| Crystal | Space group | System | Functional | Remark | Result | measured |
|---|---|---|---|---|---|---|
| CSi4 | C2/m | - | GFN1-xTB (tight binding) | - | volume 17.1 Å³/atom | - |
| TlMgRbF4 | I4mm | +2.4% biaxial strain in the (001) plane, other dimensions held | hybrid DFT (HSE06) | - | calculated band gap 5.54 eV | - |
| Y2In2SeS5 | Cm | - | rVV10 | - | energy of formation -1.38 eV/atom | - |
| SnWNbP | Imm2 | - | PBEsol+DMFT | - | largest lasting moment of a d shell in the paramagnet 0.063 μB; largest instantaneous moment of a d shell 1.739 μB; mass enhancement of the quasiparticles 1.056 | - |
| Ti3Ir | Fm-3m | - | MACE-MPA-0 (machine-learned potential) | - | longitudinal speed of sound in a polycrystal 5.210 km/s; transverse speed of sound in a polycrystal 2.229 km/s; elastic Debye temperature 301.1 K | Ti3Ir (Pm-3n): Debye temperature = 239 K (polycrystal, calorimetric, T³ term of the low-temperature heat capacity) |
| GaAl3N4 | R-3m | -1% biaxial strain in the (0001) plane | PET-MAD-S 1.6 (machine-learned potential) | - | energy relative to the unstrained cell 3.531 meV/atom; mean in-plane stress, positive in tension -6.792 GPa | - |
| ZrTi2C | C2/m | - | rev-vdW-DF2 | - | density of states within about 0.2 eV of the Fermi level 0.881 states/eV per atom | - |
| Na2RbSbSeS3 | Cm | - | DFT (r2SCAN) | - | hole mass (harmonic mean over directions) 1.796 m_e | - |
| A15 AuNb3 | - | - | hybrid DFT (HSE06) | - | density of states within about 0.4 eV of the Fermi level 1.043 states/eV per atom | - |
| GaHg2CuS4 | I-42m | - | DFT (r2SCAN) | doubtful: the gap is so narrow that the bands may be inverted | mean electron mass 0.05 m_e | - |
| NbIrTiAl | F-43m | - | r2SCAN+SOC | not the ground state | net moment 0.73 μB/atom | - |
| HfZr2Ru3 | P4/mmm | - | MACE-MPA-0 (machine-learned potential) | - | lowest optical phonon at the zone centre (negative if imaginary) 73.35 cm⁻¹ | - |
| GaIn3P2Sb2 | Cm | - | DFT (r2SCAN) | - | shortest distance from In to its first shell of neighbours 2.531 Å; longest distance from In to its first shell of neighbours 2.811 Å | - |
| GaBaCsCl6 | P312 | - | N12-SX | - | calculated band gap 5.03 eV | - |
| silver aluminium sulfide (AgAlS2) | P3m1 | - | HSE12 | - | calculated smallest direct gap 3.302 eV | AgAlS2 (chalcopyrite, I-42d): band gap = 3.13 eV |
| In2Co3Ge | Cmmm | - | DFT (r2SCAN) | - | density 9.555 g/cm³; mean distance to the nearest neighbour 2.479 Å; lattice constant a 4.295 Å; lattice constant b 13.38 Å; lattice constant c 2.898 Å; mean distance from the In site to its 14 nearest neighbours 2.850 Å | - |